According to evGW0@r²SCAN, AlBNP (P3m1) has a theoretical band gap of 2.37 eV.
According to HSE06+D3(BJ), a two-dimensional crystal of Se4SnV (C2/m, #12) (1 layer thick) has a theoretical band gap of 0.00 eV.
At the HISS level, GdO2Rb (R-3m, #166) shows a theoretical band gap of 5.31 eV.
According to r²SCAN, TaVW4 (P4/mmm, #123) has a theoretical band gap of 0.00 eV.
At the HSE06 level, Ge2HfNi (P2_1/m, #11) shows a theoretical band gap of 0.00 eV.
At the HSE06 level, the CoNiSi(001) surface (Pnma, #62) (slab thickness = 3.5 Å) shows a theoretical band gap of 0.00 eV.
At the r²SCAN-L level, BaNiSi (P4/nmm, #129) shows a theoretical band gap of 0.00 eV.
At the PBEsol+DMFT level, the CoCu2Ni2(0001) surface (P-3m1, #164) (slab thickness = 10.2 Å) shows a theoretical band gap of 0.00 eV.
At the r²SCAN level, a sheet of 1T-TaS2 (P-3m1) (5 layers) shows a theoretical band gap of 0.00 eV.
According to PBEsol, Al3As2In2Sb3 (Cm, #8) has a theoretical band gap of 0.55 eV.
At the GW (G₀W₀@HSE06) level, AsLiSr (Pnma, #62) shows a theoretical band gap of 2.03 eV.
According to HSE06, the AlGaN2Ti4(11-20) surface (P-6m2, #187) (slab thickness = 5.9 Å) has a theoretical band gap of 0.00 eV.
According to HSE06, Be2CaP2 (P-3m1, #164) has a theoretical band gap of 1.39 eV.
According to HSE12+SOC, the (100) surface of Li2TlAsS4 (I-42m) (6.6 Å film) has a theoretical band gap of 3.29 eV.
According to r²SCAN50, Cd5HgMg2S8 (Fmm2, #42) has a theoretical band gap of 4.71 eV.
According to HSE06+D3, Bi4Te3S3 (Pmn21) has a theoretical band gap of 1.19 eV. As measured, Bi2Te1.5S1.5 (alloy, R-3m) has a band gap of 0.2 eV (ARPES at 10-80 K).